DFT (PBEsol) run on V3W2 (C2/m, monoclinic) finished: θD^el = 331.8 K
DFT (PBEsol) run on Zn4SeTe3 (Cmmm) finished: θD^el = 227.7 K
DFT (r2SCAN) run on Ta4Fe2NiPtSn4 (I-4, tetragonal) finished: θD^el = 337.8 K
DFT (PBEsol) run on ordered NaIn0.5Al0.5Se2 (I-4, tetragonal) finished: θD^el = 159.0 K
DFT (PBEsol) run on Rb2TlAuH6 (Fm-3m, cubic) finished: θD^el = 238.6 K
DFT (r2SCAN) run on BeSiAs2 (Amm2) finished: θD^el = 473.6 K
DFT (r2SCAN) run on TaAu3 (I4/mmm, tetragonal) finished: θD^el = 217.6 K
DFT (PBEsol) run on SrSnHf2O6 (R3, rhombohedral) finished: θD^el = 299.9 K
DFT (PBEsol) run on hexagonal cadmium(II) telluride finished: θD^el = 158.8 K [measured: CdTe (F-43m): Debye temperature 158 K (from elastic constants, from measured elastic constants)]
DFT (PBEsol) run on Zr2NbCo2 (Immm, orthorhombic) finished: θD^el = 312.4 K
DFT (PBEsol) run on Cu2AuIn4 (C2/m, monoclinic) finished: θD^el = 211.9 K
DFT (PBEsol) run on FeNiSn (F-43m, cubic) finished: θD^el = 300.5 K
DFT (PBEsol) run on CuCd2AlTe4 (I-42m) finished: θD^el = 194.6 K
hybrid DFT (HSE06) run on Y2PdZn (P4/mmm, tetragonal) finished: θD^el = 275.2 K
hybrid DFT (HSE06) run on Ca2WTiO6 (C2/m, monoclinic) finished: θD^el = 550.2 K
DFT (PBEsol) run on Sr2CaIrS6 (P21/c, monoclinic) finished: θD^el = 273.8 K
DFT (PBEsol) run on Hf2NbNi4Ge4 (Immm, orthorhombic) finished: θD^el = 401.2 K
DFT (PBEsol) run on AuSi (P63/mmc) finished: θD^el = 183.4 K
hybrid DFT (HSE06) run on ordered CaAlSi0.5Ge0.5O4F (C2, monoclinic) finished: θD^el = 663.5 K
hybrid DFT (HSE06) run on ordered Na0.5Li0.5VS2 (P-3m1, trigonal) finished: θD^el = 549.4 K
DFT (PBEsol) run on Ca2CN2H2 (P-3m1) finished: θD^el = 428.0 K
DFT (r2SCAN) run on ordered Mg0.25Cd0.75Se0.75Te0.25 (P3m1, trigonal) finished: θD^el = 186.4 K
DFT (PBEsol) run on Ca2HgO3 (Immm, orthorhombic) finished: θD^el = 307.0 K
DFT (PBEsol) run on Re5Al (Cmmm) finished: θD^el = 263.2 K
DFT (PBEsol) run on ordered In0.75Ga0.25As0.5Sb0.5 (Pmm2, orthorhombic) finished: θD^el = 224.3 K
DFT (PBEsol) run on SrAsP2 (P-1, triclinic) finished: θD^el = 301.2 K
DFT (PBEsol) run on LiIn2GaI4 (P2/m) finished: θD^el = 136.7 K, hole conductivity effective mass (directional harmonic mean) = 0.183 m₀
DFT (r2SCAN) run on Ti3Sn (Pm-3m, cubic), in the unit cell of Sc3Sn finished: θD^el = 306.6 K
hybrid DFT (HSE06) run on BaCa2Sn (Cmcm, orthorhombic) finished: θD^el = 200.7 K
DFT (PBEsol) run on Lu2ZnSi2 (Immm, orthorhombic) finished: θD^el = 344.1 K
DFT (PBEsol) run on GdAgOSe (P4/nmm) finished: θD^el = 276.1 K
N12 run on Y3CuO6 (P-1) finished: θD^el = 498.0 K